r²SCAN gives rhombohedral LiYTi<sub>2</sub>O<sub>6</sub> (R3, rhombohedral) (+1% strain applied along the [11-20] axis) a volume of 11 Å³ per atom.
r²SCAN predicts that tetragonal LaFe<sub>4</sub>Al<sub>8</sub> (I4/mmm, tetragonal) (at 5 gigapascals) has a volume of 15 Å³ per atom.
optPBE-vdW predicts that monoclinic InGa<sub>2</sub>S<sub>3</sub> (C2/m, monoclinic) has a volume of 25 Å³ per atom.
PET-OMAD-S (machine-learned potential) predicts that Ag3AuCd2O8 (P-1) (-1.2% biaxial strain in the (010) plane) has a volume of 12 Å³ per atom.
GGA-PBEsol predicts that La4IrSeS2 (P2/m) has a volume of 26 Å³ per atom.
MACE-MPA-0 (machine-learned potential) gives tetragonal Zr<sub>4</sub>PtCu (I422, tetragonal) (under biaxial strain of -2% in the (100) plane) a volume of 20 Å³ per atom.
GGA-PBEsol predicts that monoclinic Zr<sub>6</sub>C<sub>3</sub>N<sub>2</sub> (C2/m, monoclinic) has a volume of 14 Å³ per atom.
LDA predicts that hexagonal NbNi<sub>7</sub> (P-6m2, hexagonal) has a volume of 11 Å³ per atom.
r²SCAN predicts that orthorhombic ordered Mg<sub>0.4</sub>Cd<sub>0.4</sub>Zn<sub>0.2</sub>Se (Imm2, orthorhombic) has a volume of 26 Å³ per atom.
GGA-PBEsol predicts that TaNiSi3 (Cmmm) has a volume of 14 Å³ per atom.
r²SCAN predicts that tetragonal FeTa<sub>2</sub>Ga<sub>2</sub> (P4/mbm, tetragonal) has a volume of 15 Å³ per atom.
r²SCAN+D3(BJ) predicts that P2TeSe8 (C2/m) (remark: doubtful: it relaxed to a cell whose proportions differ from the given one's by over 8%) has a volume of 29 Å³ per atom.
HSE predicts that orthorhombic ordered Hf<sub>0.5</sub>Zr<sub>0.5</sub>O<sub>2</sub> (Cmmm, orthorhombic) has a volume of 13 Å³ per atom.
rev-vdW-DF2 gives monoclinic TiPt<sub>2</sub>S<sub>5</sub>Se (Cm, monoclinic) (-0.75% strain applied along the [100] axis) a volume of 19 Å³ per atom.
r²SCAN gives Zn2GeSn3O6 (Cm) a volume of 16 Å³ per atom.
HSE predicts that trigonal ordered PbMg<sub>2</sub>S<sub>0.5</sub>Se<sub>2.5</sub> (P3m1, trigonal) has a volume of 29 Å³ per atom.
PET-MAD-S 1.6 (machine-learned potential) gives Zn4Pb3Se3Te4 (R3m) a volume of 32 Å³ per atom.
vdW-DF2 predicts that Cu2HgSSe3Sn (No. 8) has a volume of 27 Å³ per atom.
PET-OMat-S (machine-learned potential) gives orthorhombic FeAl<sub>5</sub>Cd (Ama2, orthorhombic) a volume of 16 Å³ per atom.
r²SCAN gives tetragonal Rb<sub>2</sub>AgF<sub>5</sub> (P4/mmm, tetragonal) a volume of 19 Å³ per atom.
EAM (force field) gives tetragonal AuAg<sub>4</sub> (I4/mmm, tetragonal) a volume of 17 Å³ per atom.
r²SCAN gives tetragonal RbMg<sub>4</sub>Bi<sub>3</sub> (P4/mmm, tetragonal) a volume of 33 Å³ per atom.
r²SCAN predicts that Sc4AsTeSeS (Imma) (Imma order with 100% unlike pairs) has a volume of 21 Å³ per atom.
r²SCAN predicts that InSc2CSn (P4/mmm) has a volume of 19 Å³ per atom.
r²SCAN predicts that orthorhombic Al<sub>3</sub>NbO<sub>7</sub> (Pnma, orthorhombic) has a volume of 13 Å³ per atom.
PET-OMat-S (machine-learned potential) predicts that YHfTi2N4 (P2/m) has a volume of 11 Å³ per atom.
r²SCAN predicts that Pd5Al3 (Cmmm) has a volume of 14 Å³ per atom.
PET-OMat-S (machine-learned potential) predicts that orthorhombic CoNiB (Aem2, orthorhombic) (under biaxial strain of -0.75% in the (100) plane) has a volume of 9 Å³ per atom.
TPSS gives trigonal Nb<sub>3</sub>MoAl<sub>2</sub>B<sub>2</sub> (P3m1, trigonal) a volume of 15 Å³ per atom.
MACE-MPA-0 (machine-learned potential) gives tetragonal Ag<sub>8</sub>Ni (I4/mmm, tetragonal) (under biaxial strain of +1.5% in the (001) plane) a volume of 17 Å³ per atom.
r²SCAN gives MgCdB4 (Pmmm) a volume of 10 Å³ per atom.
PET-OMat-S (machine-learned potential) gives hexagonal barium nickel trioxide (P6<sub>3</sub>mc, hexagonal) (under biaxial strain of +1% in the (10-10) plane) a volume of 14 Å³ per atom. Experimentally, unstrained BaNiO3 (P63mc) has a volume of 13.20 Å³/atom (diffraction).